Computed values

## layered NiLiO2 [R-3m], under biaxial strain of +1.5% in the (0001) plane, other dimensions fixed
PBEsol results
remark: doubtful: the average over energy may be far from the value at the Fermi level itself, and can even change the other way
density of states within about 0.2 eV of the Fermi energy: 0.599 states/eV per atom

## Ti2Zr2CN3 [R-3m], biaxial ε_∥ = -0.75%, (0001) plane
PBEsol results
density of states within about 0.2 eV of the Fermi energy: 0.321 states/eV per atom
energy difference ΔE with respect to the unstrained lattice: 1.959 meV per atom
mean in-plane normal stress in the tension-positive convention: -3.795 GPa

## NiRu [R-3m], biaxial ε_∥ = +1.6%, (0001) plane
LDA results
density of states within about 0.2 eV of the Fermi energy: 1.289 states/eV per atom
Fermi-surface average of v_F: 3.870 10⁵ m/s
energy difference ΔE with respect to the unstrained lattice: 11.19 meV per atom

## CuAl2-type NiZr2
PBE results
density of states within about 0.2 eV of the Fermi energy: 1.083 states/eV per atom

## PbSi3 [R3m], in the unit cell of SnSi3
PBE results
density of states within about 0.2 eV of the Fermi energy: 0.112 states/eV per atom

## Cr2TaNbN2 [P4mm]
PBE results
remark: doubtful: the average over energy may be far from the value at the Fermi level itself, and can even change the other way
density of states within about 0.2 eV of the Fermi energy: 0.369 states/eV per atom

## NiCuAl2 [P4/mmm], +1.5% biaxial strain in the (001) plane
MS2 results
density of states within about 0.2 eV of the Fermi energy: 0.256 states/eV per atom
Fermi-surface average of v_F: 8.700 10⁵ m/s

## LaRuBi2O6 [R3]
rSCAN results
density of states within about 0.2 eV of the Fermi energy: 0.371 states/eV per atom
spin polarisation in the vicinity of the Fermi level: -99.92 %
maximum site-projected spin moment: 0.791 Bohr magnetons

## TaZrCa2O6 [P4/mmm]
r2SCAN results
density of states within about 0.2 eV of the Fermi energy: 0.193 states/eV per atom

## VSe2 [P-3m1]
r2SCAN+rVV10 results
remark: not the ground state
density of states within about 0.2 eV of the Fermi energy: 0.478 states/eV per atom
Fermi-surface average of v_F: 1.919 10⁵ m/s
spin polarisation in the vicinity of the Fermi level: 82.28 %
maximum site-projected spin moment: 1.329 Bohr magnetons

## SnCo2Zr [Fm-3m], in the unit cell of TiCo2Sn
PBEsol results
density of states within about 0.2 eV of the Fermi energy: 0.553 states/eV per atom
Fermi-surface average of v_F: 2.566 10⁵ m/s
spin polarisation in the vicinity of the Fermi level: -10.82 %
Voigt–Reuss–Hill shear modulus: 105.4 GPa
Young's modulus (Voigt–Reuss–Hill average): 278.5 GPa
elastic tensor component C11: 361.3 GPa

## NbSSe [R3m], +1.6% biaxial strain in the (0001) plane
PBE+D3(BJ) results
density of states within about 0.2 eV of the Fermi energy: 0.940 states/eV per atom
Fermi-surface average of v_F: 2.200 10⁵ m/s
energy difference ΔE with respect to the unstrained lattice: 6.438 meV per atom
mean in-plane normal stress in the tension-positive convention: 3.307 GPa

## B2 CoAl [Pm-3m], on the lattice of CoFe
PBEsol results
density of states within about 0.2 eV of the Fermi energy: 0.445 states/eV per atom
Fermi-surface average of v_F: 3.061 10⁵ m/s
maximum site-projected spin moment: 0.000 Bohr magnetons

## Cu2Pb [I4/mmm]
r2SCAN results
density of states within about 0.2 eV of the Fermi energy: 0.394 states/eV per atom
Fermi-surface average of v_F: 9.601 10⁵ m/s

## CuPtCo [P3m1]
PBEsol results
density of states within about 0.2 eV of the Fermi energy: 0.972 states/eV per atom
Fermi-surface average of v_F: 3.561 10⁵ m/s
spin polarisation in the vicinity of the Fermi level: -62.49 %
maximum site-projected spin moment: 1.802 Bohr magnetons

## NiAs-type NiTe [P63/mmc], -1.5% biaxial strain in the (0001) plane
PBE results
density of states within about 0.2 eV of the Fermi energy: 0.591 states/eV per atom
Fermi-surface average of v_F: 4.957 10⁵ m/s

## CoFeAs2 [Pmn2_1], biaxial ε_∥ = -1.2%, (001) plane
PBEsol results
remark: doubtful
density of states within about 0.2 eV of the Fermi energy: 0.343 states/eV per atom

## VZrHfSe6, two-dimensional crystal, in-plane strain: +2%, biaxial
PW91 results
density of states within about 0.2 eV of the Fermi energy: 0.611 states/eV per atom
spin polarisation in the vicinity of the Fermi level: 34.23 %
maximum site-projected spin moment: 1.783 Bohr magnetons

## NbN [Fm-3m]
r2SCAN results
density of states within about 0.2 eV of the Fermi energy: 0.462 states/eV per atom

## Mg6AuSb [Amm2]
r2SCAN results
remark: doubtful
density of states within about 0.2 eV of the Fermi energy: 0.288 states/eV per atom

## Lu4Se3S [Pm-3m]
PW91 results
remark: doubtful
density of states within about 0.2 eV of the Fermi energy: 0.426 states/eV per atom

## CoCu [P63/mmc]
PBE results
density of states within about 0.2 eV of the Fermi energy: 1.004 states/eV per atom
Fermi-surface average of v_F: 3.180 10⁵ m/s
spin polarisation in the vicinity of the Fermi level: -66.54 %
maximum site-projected spin moment: 1.586 Bohr magnetons
direction-averaged Drude plasma frequency: 6.413 eV
ω_p (basal plane): 6.741 eV

## WVCN [R3m]
PBEsol results
density of states within about 0.2 eV of the Fermi energy: 0.448 states/eV per atom
Fermi-surface average of v_F: 4.556 10⁵ m/s

## CrTiN2 [P3m1]
PBE results
density of states within about 0.2 eV of the Fermi energy: 0.668 states/eV per atom
Fermi-surface average of v_F: 3.348 10⁵ m/s
spin polarisation in the vicinity of the Fermi level: -18.25 %
maximum site-projected spin moment: 2.115 Bohr magnetons

## Ga2MnSiO6 [P-6m2], at 9 GPa
LDA results
density of states within about 0.2 eV of the Fermi energy: 0.246 states/eV per atom
spin polarisation in the vicinity of the Fermi level: -8.60 %
maximum site-projected spin moment: 2.967 Bohr magnetons

## Au5Bi [R32]
vdW-DF2 results
density of states within about 0.2 eV of the Fermi energy: 0.352 states/eV per atom

## half-Heusler MnPdSb
r2SCAN results
density of states within about 0.2 eV of the Fermi energy: 0.300 states/eV per atom
Fermi-surface average of v_F: 8.597 10⁵ m/s
spin polarisation in the vicinity of the Fermi level: 35.52 %
maximum site-projected spin moment: 4.190 Bohr magnetons
lab value: ordered moment = 3.95 μB (for Mn, XMCD sum rules)

## NbTiLaRbO6 [F-43m]
PBEsol results
density of states within about 0.2 eV of the Fermi energy: 0.215 states/eV per atom

## NbTa5Sb2 [P-4m2], biaxial ε_∥ = +1%, (001) plane
LAK results
density of states within about 0.2 eV of the Fermi energy: 0.347 states/eV per atom
energy difference ΔE with respect to the unstrained lattice: 4.751 meV per atom
mean in-plane normal stress in the tension-positive convention: 4.062 GPa

## CsCl-type RuHf
WC results
density of states within about 0.2 eV of the Fermi energy: 0.222 states/eV per atom
Fermi-surface average of v_F: 6.407 10⁵ m/s

## AlB2-type TaB2 [P6/mmm], +1.5% biaxial strain in the (0001) plane, other dimensions held
LDA results
density of states within about 0.2 eV of the Fermi energy: 0.315 states/eV per atom
Fermi-surface average of v_F: 8.994 10⁵ m/s
energy difference ΔE with respect to the unstrained lattice: 9.603 meV per atom
mean in-plane normal stress in the tension-positive convention: 11.21 GPa

## Sn2ZnNa6 [C2/m]
RPBE results
density of states within about 0.2 eV of the Fermi energy: 0.098 states/eV per atom